First-principles data

VMo2NbO8 in P2/m, #10 (+0.5% biaxial strain in the (100) plane) was studied in PBEsol, where its volume per atom equals 10.8 A^3/atom. Ti3In in Cmcm was studied in PBEsol, where its volume per atom equals 17.4 A^3/atom. Within PBEsol, YVO4 in I41/amd (+2% biaxial strain in the (100) plane) is found to have a volume per atom of 13.5 A^3/atom. Experimentally, unstrained YVO4 (I41/amd) has a volume of 13.28 Å³/atom (diffraction). Na4Cu2PSb in Amm2, #38 was studied in PET-OMat-S (machine-learned potential), where its volume per atom equals 22.4 A^3/atom.